tetragonal LaPdZnSi₂ (lanthanum palladium zinc silicide) (I4̄m2) by DFT-r2SCAN → calculated band gap 0.00 eV
Ti2Sn3O10 (Cmm2) by DFT-HSE06 → calculated band gap 3.59 eV
BaSiP2 (I-42d) by DFT-HSE06 → calculated band gap 1.51 eV
Mg2HgZnS4 (Pmn21) by DFT-HSE06 → calculated band gap 2.87 eV
monoclinic RbV₃O₈ (rubidium vanadium oxide) (P2₁/m) by DFT-HSE06 → calculated band gap 3.48 eV
tetragonal LuOBr (P4/nmm) by rev-vdW-DF2 → calculated band gap 4.06 eV
rhombohedral Mg₄Se₃S (R3m) by evGW0 → calculated band gap 4.88 eV
4H-SnSe2 (P63mc) by an optimally tuned hybrid with spin-orbit coupling → calculated band gap 0.81 eV; vs lab value: SnSe2 (P-3m1): band gap 1.31 eV (indirect absorption edge at 5-300 K)
Fe₂O(BO₃) warwickite (P2₁/c) by r2SCAN+U+rVV10 → calculated band gap 0.92 eV
3R-LaCuO₂ by DD-r2SCANH with spin-orbit coupling → calculated band gap 4.48 eV
monoclinic Gd₂Si₂O₇ (P2₁/c) by DFT-HSE06 → calculated band gap 6.43 eV
trigonal Y₃C₂ (yttrium carbide) (P3̄m1) by DFT-r2SCAN → calculated band gap 0.00 eV
orthorhombic V₃W₂O₁₂ (vanadium tungsten oxide) (Pbcn) by r2SCAN+U → calculated band gap 0.00 eV
rhombohedral Li₂Ta₄O₁₁ (lithium tantalum oxide) (R3̄c), start: r²SCAN by GW (G0W0 from r2SCAN) → calculated band gap 5.43 eV
tetragonal Sm-Cu-Cd compound Sm₂Cu₂Cd (P4/mbm) by DFT-r2SCAN (remark: 4f levels left out) → calculated band gap 0.00 eV
tetragonal HgBeTe₂ (mercury beryllium telluride) (I4̄2d) by DFT-HSE06 → calculated band gap 1.91 eV
rhombohedral La₄Ti₃O₁₂ (lanthanum titanium oxide) (R3̄) by HSEsol → calculated band gap 4.60 eV; vs lab value: band gap 3.95 eV (powder, diffuse reflectance onset)
AgMgInSe3 (Cm) by DFT-HSE06 → calculated band gap 1.21 eV
15R-ZnS (R3m) by HSE06+D3 → calculated band gap 3.51 eV; vs lab value: ZnS (phase not stated): band gap 3.7 eV (298 K)
hexagonal TlSb (thallium antimonide) (P6₃mc) by DFT-HSE06 → calculated band gap 0.00 eV
cubic CoAsS (P2₁3) by DFT-HSE06 → calculated band gap 1.76 eV; vs lab value: CoAsS (cobaltite, Pca21): band gap 0.6 eV (298 K)
ZrSn(BO3)2 (R-3) by DD-r2SCANH with spin-orbit coupling → calculated band gap 5.42 eV
monoclinic Ca₅CdO₆ (calcium cadmium oxide) (C2/m) by DFT-r2SCAN → calculated band gap 3.86 eV
tetragonal Cd₄TeSeS₂ (I4̄) by DFT-HSE06 → calculated band gap 1.68 eV